HSE06 predicts that Sc4TiO4Se4 (C2/m, monoclinic) has a calculated minimum direct band gap of 0.790 eV.
r2SCAN predicts that CaCu2GeSe4 (I-42m, tetragonal) has a calculated minimum direct band gap of 1.030 eV.
HSE06 predicts that Rb2PdN2O4Cl2(100) surface (Cmce, orthorhombic) (thickness t = 7.6 Å) has a calculated minimum direct band gap of 3.589 eV.
HSE12 predicts that a sheet of PbI2 (P3m1) (3 layers) has a calculated minimum direct band gap of 3.322 eV. Measurements on PbI2 (R-3m) find a band gap of 2.98 eV (film, 1 layer, scanning tunnelling spectroscopy).
PBEsol predicts that the (100) surface of GaB4As5 (Imm2) (3.5 Å film) has a calculated minimum direct band gap of 1.414 eV.
LDA gives MgS(10-10) surface (P63mc, hexagonal) (thickness t = 3.5 Å) a calculated minimum direct band gap of 0.999 eV.
HSE06 predicts that Ga2BN2P(100) surface (Imm2, orthorhombic) (thickness t = 9.6 Å) has a calculated minimum direct band gap of 2.686 eV.
GW (G0W0@r²SCAN) predicts that half-Heusler TiNiGe has a calculated minimum direct band gap of 1.938 eV.